When BiAsSe2Te [P21/m] (at 3 GPa) is calculated with vdW-DF-cx, the volume per atom is 26 Å³ per atom.
When unstrained Ni0.5Pt0.5 (alloy, Fm-3m) is measured, the saturation moment per atom is 0.22 μB (average moment per atom). When NiPt [P4/mmm, #123] (on the lattice of RuPt) is calculated with rSCAN, the net magnetic moment μ is 0.7 μB/atom.
When TiW2O8 [P-3m1] is calculated with N12, the average ε∞ is 4.398, the orientationally averaged refractive index in the long-wavelength limit is 2.097 and the refractive index difference ne − no is -0.194.
We ran evGW0@r²SCAN on ScCu3Ga2O6 [P-3m1] and found that its calculated energy gap is 2.6 eV.
When CaOsRuO6 [P312, #149] (on the lattice of SrOsRuO6) is calculated with evGW0@r²SCAN, the calculated energy gap is 0.5 eV.
Measurements on KBiS2 (R-3m) find a band gap of 1.55 eV (powder, diffuse reflectance). We ran DD-RSH-CAM on KBiS2 [R3m, #160] and found that its calculated energy gap is 2.2 eV.
When Al4P3Bi [R3m, #160] is calculated with HSE12s+SOC, the calculated energy gap is 0.0 eV.
We ran HSE12s on LaCu2Al3 [P6/mmm] (remark: without LO-TO splitting) and found that its highest phonon wavenumber at q = 0 (without LO–TO splitting) is 397 cm^-1.
We ran WC on In2S2Te [Immm, #71] (on the lattice of Lu2S2Te) and found that its calculated energy gap is 0.0 eV.
When Zn5S2SeTe2 [R3m, #160] is calculated with MACE-MPA-0+D3(BJ) (machine-learned potential), the elastic constant C44 is 16.35 GPa, the Poisson's ratio (Hill) is 0.338, the longitudinal sound speed in the polycrystalline material is 4.077 km/s, the transverse wave speed cT in a polycrystalline solid is 2.016 km/s and the θD from elastic constants is 234.9 K.
We ran HSE06 on Al4Sb3Se [Pmm2, #25] and found that its electronic density of states near the Fermi level (within about 0.2 eV) is 0.232 states/eV per atom.
We ran MACE-MPA-0 (machine-learned potential) on Ca2SnSe3 [P-3m1, #164] (remark: without LO-TO splitting) and found that its highest phonon wavenumber at q = 0 (without LO–TO splitting) is 244 cm^-1.
We ran PBEsol on PbMgC2O6 [R-3, #148] (remark: doubtful) and found that its me* is 1.26 m₀.
We ran PET-OMAD-S (machine-learned potential) on Hf3SnO8 [P-43m, #215] and found that its volume per atom is 11 Å³ per atom.
We ran r²SCAN on PtPd6Cu [Fm-3m] and found that its volume per atom is 15 Å³ per atom.
When LuScS2BrCl [Pmm2, #25] is calculated with r²SCAN+D3(BJ), the me* is 1.56 m₀.
When ZrTaRu2 [P4/mmm, #123] is calculated with HSE06, the formation enthalpy is -0.7 eV atom⁻¹.
When Au2Al [I4/mcm, #140] is calculated with SevenNet-0 (machine-learned potential), the volume per atom is 19 Å³ per atom.
When YRu2Zn2C [P4/mmm, #123] is calculated with HSE06 (remark: without LO-TO splitting), the highest phonon wavenumber at q = 0 (without LO–TO splitting) is 508 cm^-1.
In experiments on RuSi2 (phase not stated), the formation enthalpy is -16 kcal/mol (298 K). We ran PBEsol on RuSi2 [P4/mmm, #123] and found that its formation enthalpy is -0.5 eV atom⁻¹.
We ran HSE06 on YPt2Al [R-3m] and found that its electronic density of states near the Fermi level (within about 0.2 eV) is 0.431 states/eV per atom and its average Fermi velocity is 6.687 10⁵ m/s.
When Cs2Rb2AuBr3 [Cmmm, #65] is calculated with WC, the volume per atom is 42 Å³ per atom.
We ran PBEsol on ZnScSe2 [P4/mmm] and found that its electronic density of states near the Fermi level (within about 0.2 eV) is 0.411 states/eV per atom, its average Fermi velocity is 6.415 10⁵ m/s, its shear modulus (VRH average) is 31.84 GPa, its E_VRH is 84.27 GPa, its elastic constant C11 is 138.5 GPa and its elastic constant C12 is 61.13 GPa.
We ran HSE06 on purple plague (AuAl2) [Fm-3m] (-1.5% biaxial strain in the (111) plane, other dimensions held) and found that its electronic density of states near the Fermi level (within about 0.2 eV) is 0.261 states/eV per atom, its average Fermi velocity is 12.37 10⁵ m/s, its strain energy per atom is 6.682 meV per atom and its half-trace of the in-plane stress tensor (compression negative) is -4.093 GPa.